With PBE, we obtain for the (010) surface of Hf2TiMoC4 in C2/m (7.9 Å film) an electronic density of states near the Fermi level (within about 0.2 eV) of 0.327 states/eV per atom.
With PET-MAD-S 1.6 (machine-learned potential), we obtain for monoclinic HfZrS₂Te₂ in Pm (remark: doubtful: it includes the strain energy of another functional's geometry) a formation enthalpy of -1.4 eV atom⁻¹.
Calculations on a (001) thin film of copper (roughly 11 Å in thickness, outermost Cu sites occupied by Co) with PBE yield an electronic density of states near the Fermi level (within about 0.2 eV) of 0.917 states/eV per atom, a spin polarization P close to the Fermi level of -65.42 % and a largest atomic spin magnetic moment of 1.873 Bohr magnetons.
With PBEsol, we obtain for R8 silicon an a-axis length of 9.369 angstrom, a cell parameter along the c axis of 5.606 angstrom, a ρ_calc of 2.627 g/cc, a mean nearest-neighbor separation of 2.360 angstrom and an average distance d_avg from Si to the 4 nearest atoms of 2.368 angstrom. Measurements on Si (diamond type, Fd-3m) find a density of 2.33 g/cm³.
Calculations on a trigonal GePbCSn(11-20) slab in P3m1 (film thickness 4.0 Å) with PBEsol yield a conduction band minimum below the vacuum level of 4.1 eV.
With WC, we obtain for a wurtzite gallium(III) phosphide(11-20) slab (film thickness 3.9 Å) a conduction band minimum below the vacuum level of 3.7 eV. In the lab, GaP (cubic, F-43m) shows an electron affinity of 4 eV.
Calculations on a monoclinic Ru₂PtNi(0 1 0) slab in Cm (film thickness 8.0 Å) with PBEsol yield an electronic density of states near the Fermi level (within about 0.2 eV) of 1.528 states/eV per atom.
Calculations on a (001) thin film of lutetium monosulfide (roughly 11 Å in thickness, outermost Lu sites occupied by Zr) with LDA yield a vacuum work function of 3.5 eV.
With rigid-ion Morse (force field), we obtain for the (010) surface of MgZn2O3 in Imm2 (14.5 Å film) a surface energy of 1.3 J m⁻².
With PBEsol, we obtain for monoclinic Pt₃Ge in C2/m (remark: doubtful) an electronic density of states near the Fermi level (within about 0.2 eV) of 0.232 states/eV per atom.
Calculations on monoclinic TiSnS₂Se₂ in P2/m with PBE+D3(BJ) yield a mean layer spacing of 5.696 angstrom.
Calculations on spinel CdCr2Se4 in Fd-3m with PBEsol yield an a-axis length of 10.68 angstrom, a ρ_calc of 5.812 g/cc, a mean nearest-neighbor separation of 2.527 angstrom and an average distance d_avg from Cd to the 4 nearest atoms of 2.596 angstrom. As measured, it has a = 10.755 Å (spinel) and a density of 5.702 g/cm³ (spinel, X-ray density).
With PBEsol, we obtain for TaNbS2Se2 in Cm (remark: doubtful: it includes the strain energy of another functional's geometry) a formation enthalpy of -1.0 eV atom⁻¹.
Calculations on a trigonal ordered InP₀.₅Sb₀.₅(11-20) slab in P3m1 (film thickness 4.4 Å) with RPBE yield a conduction band minimum below the vacuum level of 3.3 eV.
Calculations on B8As3PSb4 in I-4m2 with PBEsol yield a directionally averaged hole effective mass (harmonic mean) of 0.234 m0 and a B₂AsSb–B₂PSb mixing energy (P-4m2 endmembers as reference) of 2.925 meV per atom.
With PET-OMAD-S (machine-learned potential), we obtain for η-AuSn₄ in Ccce a V/N of 25 Å³ per atom. In experiments on AuSn4 (Aea2), the volume is 24.84 Å³/atom (diffraction).